First-principles data

PbFCl-type CaHCl / rev-vdW-DF2 / formation energy: -1.69 eV per atom; vs measured: formation enthalpy -504.2 kJ/mol, or -1.742 eV per atom (at 298 K)
Be4Sc3Si2B2 (space group I4/mmm) / GGA-PBEsol / formation energy: -0.48 eV per atom
InMg2 (space group I4/mmm) / GGA-PBEsol / formation energy: -0.08 eV per atom
Ir3Se8 (space group R-3) / r²SCAN / formation energy: -0.35 eV per atom